DFT results

ordered Ta0.5Nb0.5O2 (Cmmm, orthorhombic), under 5 GPa pressure
functional: DFT-PBEsol
mean atomic volume: 11 A^3/atom

IrAl5 (R-3c), +0.8% biaxial strain in the (0001) plane
functional: DFT-PBEsol
theoretical bandgap: 0.0 eV

Ni3Ru (R-3m)
functional: PET-OMat-S (machine-learned potential)
lowest optical phonon frequency at Γ (imaginary shown as negative): 100.1 cm-1

Y2ScInN4 (R3m, rhombohedral)
functional: PET-OMat-S+D3(BJ) (machine-learned potential)
compression modulus: 169 GPa

rock-salt ZrN (Fm-3m)
functional: WC
remark: doubtful
average DOS within approximately ±0.2 eV of the Fermi level: 0.317 states/eV per atom

Mn2AuAl (P4/mmm, tetragonal)
functional: DFT-PBEsol
ρ: 9.467 g/cm^3
average nearest-neighbor distance: 2.684 Å
cell parameter a: 3.261 Å
lattice parameter c: 5.505 Å
average distance from the Al site to its 14 nearest neighbors: 2.858 Å

Ta2O5 (Pmmn, orthorhombic), ε_biax = -2.25% in the (100) plane, all other strains zero
functional: DFT-PBE
hole effective mass (harmonic mean over directions): 2.071 m₀
energy difference ΔE with respect to the unstrained lattice: 23.95 meV atom⁻¹
average in-plane normal stress (+ tensile, − compressive): -12.75 GPa

A-type Eu2O3 (P-3m1), on the lattice of Pr2O3
functional: DFT-PBE
magnetization M: 2.4 μB per atom

Cu3Si4O12 (Im-3, cubic)
functional: DFT-PBEsol
magnetization M: 0.1 μB per atom

ZrTiSiGe (Pm, monoclinic)
functional: DFT-PBE
average DOS within approximately ±0.2 eV of the Fermi level: 0.267 states/eV per atom

Ca3ZrCAs2 (P-6m2)
functional: DFT-PBE
theoretical bandgap: 0.0 eV

Cd2HgF6 (P-3m1, trigonal), biaxial ε_∥ = -1.5%, (0001) plane
functional: DFT-PBEsol
mean atomic volume: 13 A^3/atom

CdInAlO4 (Imma, orthorhombic), strained +1.12% in shear between [001] and [100]
functional: DFT-PBE
energy difference ΔE with respect to the unstrained lattice: 0.421 meV atom⁻¹
τ: 0.877 GPa

CrPbO4 (Cmmm, orthorhombic), biaxial ε_∥ = +1%, (001) plane
functional: DFT-PBEsol
mean atomic volume: 12 A^3/atom
lab value: unstrained CrPbO4 (P21/c): volume 14.62 Å³/atom (diffraction)

TiS2 (P42/nmc, tetragonal), under 8 GPa pressure
functional: GFN1-xTB (tight binding)
lowest optical phonon frequency at Γ (imaginary shown as negative): 103.4 cm-1

PbHfO2S (P4/mmm, tetragonal), under 3 GPa pressure
functional: optB86b-vdW
effective mass of electrons: 0.17 m₀